Calculated properties

DFT-PBEsol run on CrB-type TaB, under biaxial strain of +1% in the (001) plane, other dimensions fixed finished: N(E) within ~0.2 eV of EF = 0.216 states/eV per atom, Fermi velocity averaged over the Fermi surface = 6.564 10⁵ m/s, strain energy = 4.393 meV atom⁻¹, avg. in-plane stress (+ = tension) = 6.932 GPa
DFT-PBEsol run on TiRhPtCu (space group Pmmm, #47), 3 GPa finished: N(E) within ~0.2 eV of EF = 0.208 states/eV per atom, Fermi velocity averaged over the Fermi surface = 4.092 10⁵ m/s
MACE-MPA-0 (machine-learned potential) run on HfZrMg4 (space group Immm) finished: G_VRH = 33.76 GPa, polycrystalline Young's modulus (Hill) = 84.65 GPa, ν (Hill average) = 0.254, polycrystalline longitudinal sound velocity = 4.676 km s⁻¹, transverse wave speed cT in a polycrystalline solid = 2.687 km s⁻¹, ΘD (elastic) = 318.4 K
DFT (r2SCAN) run on SnSiO4 (space group P312, #149), -1.5% (0001) biaxial strain finished: V/N = 19.0 Å³ per atom
r2SCAN+D3(BJ) run on SnTe2 (space group P6_3mc, #186) finished: calculated density = 6.531 g/cm^3, average distance from each atom to its closest neighbor = 2.965 Å, length of lattice vector a = 4.154 Å, c-axis lattice parameter = 12.72 Å, mean bond length between the Sn site and its 6 nearest neighbours = 2.967 Å
MACE-MPA-0 (machine-learned potential) run on V4Ni (space group Fmmm), at 12 GPa finished: G_VRH = 64.66 GPa, polycrystalline Young's modulus (Hill) = 178.8 GPa, ν (Hill average) = 0.383, polycrystalline longitudinal sound velocity = 6.887 km s⁻¹, transverse wave speed cT in a polycrystalline solid = 3.002 km s⁻¹, ΘD (elastic) = 439.1 K
DFT-PBEsol run on CoAg2Ni6Cu6 (space group Fmm2, #42), 4 GPa finished: magnetization M = 0.29 Bohr magnetons per atom
DFT-PBEsol run on Mn2CoSi (space group I4/mmm, #139) (remark: doubtful) finished: N(E) within ~0.2 eV of EF = 0.578 states/eV per atom, near-EF spin polarization = 97.75 %, maximum site-projected spin moment = 2.647 μ_B, MAE per atom (> 0 for easy axis) = -0.028 meV atom⁻¹, MCA energy density (+ easy axis, − easy plane) = -0.410 MJ/m³, orbital moment m_orb of the most strongly magnetic element = 0.014 μ_B
MACE-MPA-0 (machine-learned potential) run on CaScAg2Ge2 (space group P-3m1, #164) (remark: without LO-TO splitting) finished: highest-frequency Γ mode without LO–TO splitting = 205 cm⁻¹
DFT-PBEsol run on zinc-blende SiGe finished: me* = 0.27 m0
PET-OMAD-S (machine-learned potential) run on W2Ir4CuNi (space group P4/nmm, #129), +1.5% (001) biaxial strain finished: strain energy = 7.058 meV atom⁻¹, avg. in-plane stress (+ = tension) = 5.407 GPa
hybrid DFT (HSE06) run on HfZr3Pb2As2 (space group P-6m2, #187) (remark: doubtful: it includes the strain energy of another functional's geometry) finished: enthalpy of formation = -0.75 eV/atom
DFT (r2SCAN) run on CsMnI3 (space group Pm-3m, #221) finished: maximum site-projected spin moment = 4.435 μ_B; vs lab value: CsMnI3 (phase not stated): ordered moment 3.7 μB (for Mn, at 0 K, neutron diffraction)
PET-OMAD-S (machine-learned potential) run on TiAl2 (space group Pmmn), -1.5% biaxial strain in the (001) plane finished: V/N = 15.9 Å³ per atom; vs lab value: unstrained TiAl2 (Cmmm): volume 16.09 Å³/atom (diffraction)
r2SCAN+SOC run on Zr2Ti2Zn (space group Cmmm, #65), lattice fixed to that of Zr2Ti2Ag finished: N(E) within ~0.2 eV of EF = 1.161 states/eV per atom
DFT-PBEsol run on BaSr2Ag4 (space group Immm, #71) finished: V/N = 29.5 Å³ per atom
MEAM (force field) run on Fe2CoMn3 (space group P2/m, #10), -1.5% (010) biaxial strain finished: V/N = 11.7 Å³ per atom
r2SCAN+D3(BJ) run on beta-O, 1.5 GPa finished: maximum site-projected spin moment = 0.833 μ_B
PET-OMAD-S (machine-learned potential) run on YZnIn2 (space group P4/nmm) finished: V/N = 22.4 Å³ per atom
hybrid DFT (HSE06) run on chalcopyrite ZnSiP2, -1.6% (110) biaxial strain finished: length of lattice vector a = 5.386 Å, c-axis lattice parameter = 10.30 Å, calculated density = 3.456 g/cm^3, average distance from each atom to its closest neighbor = 2.262 Å, shortest center-to-vertex distance in the Zn coordination polyhedron = 2.351 Å, maximum first-shell bond length around zinc = 2.372 Å; vs lab value: unstrained ZnSiP2 (I-42d): density 3.39 g/cm³ (X-ray); unstrained ZnSiP2 (chalcopyrite, I-42d): a = 5.4, c = 10.441 Å (298 K)
rev-vdW-DF2 run on Pb2As2S3Po2 (space group P-3m1, #164) finished: V/N = 26.7 Å³ per atom
MACE-MPA-0 (machine-learned potential) run on Cd3Mg3Se2Te4 (space group Cm) finished: bulk modulus = 35 GPa
r2SCAN+rVV10 run on Mo2Re2S3Te5 (space group P3m1, #156) finished: N(E) within ~0.4 eV of EF = 0.340 states/eV per atom, near-EF spin polarization = 26.85 %, maximum site-projected spin moment = 0.783 μ_B
hybrid DFT (HSE06) run on YPdAl5 (space group P4/mmm) finished: V/N = 18.2 Å³ per atom
hybrid DFT (HSE06) run on Ca2VO4 (space group I4/mmm) finished: bulk modulus = 151 GPa
PET-OMat-S (machine-learned potential) run on W2VCo2Si4 (space group P3m1) (remark: without LO-TO splitting) finished: highest-frequency Γ mode without LO–TO splitting = 403 cm⁻¹
DFT (r2SCAN) run on MnAu3Cd (space group P2_1/m, #11) finished: enthalpy of formation = -0.24 eV/atom
DFT-PBEsol run on TaTiNb16 (space group C2/m, #12) finished: N(E) within ~0.4 eV of EF = 1.428 states/eV per atom
DFT (r2SCAN) run on Ni7Mg (space group Fm-3m, #225) finished: magnetization M = 0.52 Bohr magnetons per atom
PET-MAD-S 1.6 (machine-learned potential) run on Ir2AlGa (space group Fm-3m, #225) finished: polycrystalline longitudinal sound velocity = 4.815 km s⁻¹, transverse wave speed cT in a polycrystalline solid = 2.580 km s⁻¹, ΘD (elastic) = 358.9 K
hybrid DFT (HSE06) run on Sc6AsN5 (space group P31m, #157), -0.5% (0001) biaxial strain finished: out-of-plane strain normal to (0001) = 0.728 %
DFT (r2SCAN) run on MgZrZn (space group P4/nmm, #129) finished: V/N = 19.5 Å³ per atom